Computed values

Measurements on InGa3N4 (alloy, P63mc) find a band gap of 2.55 eV (film, 105 nm, 295 K, optical transmission). PBE0@PBE predicts that InGa3N4 (P3m1) (+1% biaxial strain in the (0001) plane) has a calculated lowest direct band-gap energy E_dir of 2.259 eV.